DFT results

| Formula | Space group | System | Functional | Remark | Result | expt. |
|---|---|---|---|---|---|---|
| TiAl3-type Ga3Ta | - | +2% isotropic strain within the (001) plane | DFT-LDA | - | DOS within ~0.2 eV of E_F 0.214 states/eV per atom; E(ε) − E(0) 12.23 meV/atom; average in-plane normal stress (+ tensile, − compressive) 6.281 GPa | - |
| monoclinic Sn3TiSe8 | P2/m | - | r²SCAN+D3(BJ) | - | mean atomic volume 25.4 Å3/atom | - |
| B1 AgF | - | [001] axis strained uniaxially by -2.4% | DFT-LDA | without LO-TO splitting | ω_max(Γ) 259 cm^-1 | unstrained AgF (NaCl structure, Fm-3m): zone-centre TO phonon 5.1 THz, or 170 cm⁻¹ |
| tetragonal Ge3Si | P-4m2 | [100] axis strained uniaxially by -0.75% | PET-OMat-S (machine-learned potential) | - | lowest optical phonon frequency at Γ (imaginary shown as negative) 88.57 cm^-1 | - |
| ZrTi2NbSi8 | Amm2 | - | r²SCAN | doubtful: it includes the strain energy of another functional's geometry | ΔE_f -0.52 eV atom⁻¹ | - |
| C54 TiSi2 | Fddd | [100] axis strained uniaxially by -1.2% | DFT-LDA | - | longest Si bond length in the first coordination shell 2.737 Å; average transverse strain 0.177 % | - |
| orthorhombic Ti3SrBa2O9 | Cmmm | -3.6% [010] uniaxial strain, lateral dimensions fixed | GGA-PBE | - | uniaxial stress (tension positive) -12.62 GPa | - |
| orthorhombic Hf2LuKSe6 | Amm2 | - | GGA-PBEsol | - | ΔE_f -1.21 eV atom⁻¹ | - |
| orthorhombic Mo2NbW | Imm2 | - | PET-OMat-S (machine-learned potential) | - | polycrystalline shear modulus in the Voigt-Reuss-Hill approximation 98.47 GPa; Hill-averaged Young's modulus 260.3 GPa; Voigt-Reuss-Hill Poisson ratio ν_VRH 0.322; polycrystalline longitudinal elastic wave velocity v_l 5.627 km/s; polycrystalline shear wave velocity 2.884 km/s; Debye temperature (elastic) 378.3 K | - |
| hcp Li | - | - | optB88-vdW | - | mean atomic volume 19.8 Å3/atom | volume 21.34 Å³/atom (78 K, diffraction) |
| Sn | Cmmm | - | PET-MAD-S 1.6 (machine-learned potential) | doubtful | bulk modulus 44 GPa | Sn (tetragonal, I41/amd): bulk modulus 57 GPa (isothermal) |
| rhombohedral TiSi4C5 | R3m | -1% isotropic strain within the (0001) plane | GFN1-xTB (tight binding) | - | hole conductivity effective mass (directional harmonic mean) 1.274 mₑ; E(ε) − E(0) 3.191 meV/atom; average in-plane normal stress (+ tensile, − compressive) -4.593 GPa | - |
| orthorhombic Ti2Hf2Mn2Si5 | Ibam | - | GGA-PBE | - | largest on-site spin moment 1.820 μ_B | - |
| HfTiN2 | P4/mmm | - | r²SCAN | - | DOS within ~0.2 eV of E_F 0.387 states/eV per atom; average Fermi velocity 7.763 10⁵ m/s | - |
| orthorhombic VTi3Si8 | C222 | -1% isotropic strain within the (001) plane | GGA-PBEsol | - | a-axis length 8.029 Å; unit-cell edge length b 8.361 Å; c lattice constant 4.726 Å; density 4.388 g/cm³; average nearest-neighbor distance 2.478 Å; minimum distance from Ti to its nearest neighbors 2.492 Å | - |
| hematite (Fe2O3) | - | treated as non-magnetic | GGA-PBEsol | - | DOS within ~0.4 eV of E_F 1.247 states/eV per atom; total energy with respect to the ferromagnetically initialised solution 127.3 meV per Fe atom | - |
| NaF | Fm-3m | on the lattice of AgF | GGA-PBE | - | average nearest-neighbor distance 2.507 Å; average distance from the Na site to its 6 nearest neighbors 2.507 Å | - |
| orthorhombic Al3IrRu4NbTi | Amm2 | - | r²SCAN | - | DOS within ~0.2 eV of E_F 0.338 states/eV per atom | - |
| orthorhombic Sb2PClI2 | Pmc21 | with the lattice vectors of Sb2AsClI2 | PBE+D3(BJ) | doubtful | effective mass of electrons 0.50 mₑ | - |
| orthorhombic SnGe2SiO8 | Cmmm | [100] axis strained uniaxially by -1.5% | GGA-PBEsol | - | E(ε) − E(0) 3.091 meV/atom; uniaxial stress (tension positive) -6.430 GPa | - |
| monoclinic MgI2O6 | P21 | - | GGA-PBE | - | minimum distance from Mg to its nearest neighbors 2.081 Å; longest Mg bond length in the first coordination shell 2.146 Å | - |
| Pt3Zn3AlPb | Amm2 | - | GGA-PBE | - | DOS within ~0.2 eV of E_F 0.287 states/eV per atom | - |
| orthorhombic In2ZnS4 | Aem2 | - | r²SCAN | doubtful | hole conductivity effective mass (directional harmonic mean) 0.636 mₑ | - |
| tetragonal ZnNb | P4/mmm | - | GGA-PBEsol | - | density 8.495 g/cm³; average nearest-neighbor distance 2.793 Å; a-axis length 2.804 Å; c lattice constant 3.935 Å; average distance from the Zn site to its 12 nearest neighbors 2.797 Å | - |